{"compound": "Hf1 In1 Ni1 Pt1", "system": "(110) surface slab, approximately 9 Å thick, with Ga on the outermost In sites", "method": "HSE06 hybrid DFT", "DOS within ~0.2 eV of E_F [states/eV per atom]": 0.470}
{"compound": "Pb4 S1 Se3(100) surface", "space_group": "P21/m", "system": "8.6 Å thick film", "method": "TASK", "electron affinity (EA) [eV]": 2.6}
{"compound": "NiRhAl4", "space_group": "P4/mmm", "method": "DFT-LDA", "DOS within ~0.4 eV of E_F [states/eV per atom]": 0.460}
{"compound": "cesium hexabromouranate(IV)", "space_group": "Fm-3m", "method": "HSE06 hybrid DFT", "remark": "doubtful", "calculated width of the largest electronic gap close to E_F [eV]": 3.050}
{"compound": "Ge2 Si1 Ti3 Zr3", "space_group": "P31m", "system": "V(Ge) (q = 0), pure-element reservoirs, 27-atom supercell", "method": "DFT (PBEsol)", "ΔE_f [eV]": 4.3}
{"compound": "orthorhombic tungsten diphosphide", "system": "Au(W), dopant: Au, 8.33%", "method": "HSE06 hybrid DFT", "remark": "doubtful: the average over energy may be far from the value at the Fermi level itself, and can even change the other way", "DOS within ~0.4 eV of E_F [states/eV per atom]": 0.129}
{"compound": "Ni1 P2 Y1(100) surface", "space_group": "I-4m2", "system": "3.8 Å thick film", "method": "DFT (PBEsol)", "DOS within ~0.2 eV of E_F [states/eV per atom]": 0.436}
{"compound": "Ta3NbO10", "space_group": "Pm", "method": "r2SCAN meta-GGA", "remark": "doubtful", "harmonic average of the effective mass of holes over crystal directions [mₑ]": 4.668}
{"compound": "CoNiCu3Al5", "space_group": "P4mm", "system": "(110) surface, 8.2 Å film", "method": "r2SCAN meta-GGA", "remark": "doubtful", "work function [eV]": 4.7}
{"compound": "Cs4KLiFe2F12", "space_group": "R-3m", "method": "PBEsol+DMFT", "long-time d-shell moment in the paramagnet (maximum over sites) [μ_B]": 4.802, "largest unscreened (instantaneous) d-shell local moment [μ_B]": 4.820}
{"compound": "CsGeO6I", "space_group": "P312", "system": "neutral O vacancy, 27-atom cell, from the pure elements", "method": "r2SCAN+rVV10", "remark": "doubtful: it includes the strain energy of another functional's geometry", "ΔE_f [eV]": 1.7}
{"compound": "Au1 Co2 V2", "space_group": "P4/mbm", "method": "DFT (PBEsol)", "DOS within ~0.2 eV of E_F [states/eV per atom]": 1.069, "modulus of rigidity (Hill average) [GPa]": 89.06, "polycrystalline Young's modulus (Hill) [GPa]": 236.7, "elastic stiffness constant C11 [GPa]": 341.5, "elastic stiffness constant C12 [GPa]": 175.6, "elastic stiffness constant C13 [GPa]": 167.4}
{"compound": "Sc1 Ti3", "space_group": "Cmcm", "method": "DFT-LDA", "DOS within ~0.2 eV of E_F [states/eV per atom]": 0.947}
{"compound": "F1 H2 Mg1 Rb1", "space_group": "P4/mmm", "system": "Mg(i) (q = 0), pure-element reservoirs, 40-atom supercell", "method": "r2SCAN+D3(BJ)", "remark": "doubtful: it includes the strain energy of another functional's geometry", "ΔE_f [eV]": 5.2}
{"compound": "orthorhombic lanthanum tantalate", "measured": "volume = 13.63 Å³/atom (diffraction)", "method": "DFT (PBEsol)", "cell volume per atom [A^3/atom]": 13}
{"compound": "Ga1 Nb1 Pd1(110) surface", "space_group": "I4mm", "system": "8.2 Å thick film", "method": "TM", "DOS within ~0.2 eV of E_F [states/eV per atom]": 0.675}